DFT results

* cobalt tin chloride (CoSnCl6) [R3]: LDA net magnetization 0.38 μB per atom
* Fe8Co4Ni3Pd [Pmm2]: PET-OMat-S (machine-learned potential) elastic Debye temperature θD 330.5 K
* bcc Fe [Im-3m], (111) surface plane, slab thickness = 10.5 Å: AM05 electron work function 3.61 eV; vs lab value: work function 4.81 eV ((111) face)
* Heusler FeCo2In: LDA net magnetization 1.30 μB per atom